Calculated properties

MACE-MPA-0 (machine-learned potential) predicts that trigonal Te (P3221) (remark: doubtful: it relaxed to a cell whose proportions differ from the given one's by over 8%) has a B0 of 42 GPa. Experimentally, it has a bulk modulus of 23 GPa (298 K, isothermal).
MACE-MPA-0 (machine-learned potential) predicts that O4SiZr (Cmmm) has a B0 of 227 GPa. Measurements on O4SiZr (zircon, tetragonal, I41/amd) find a bulk modulus of 230 GPa (earlier measurement).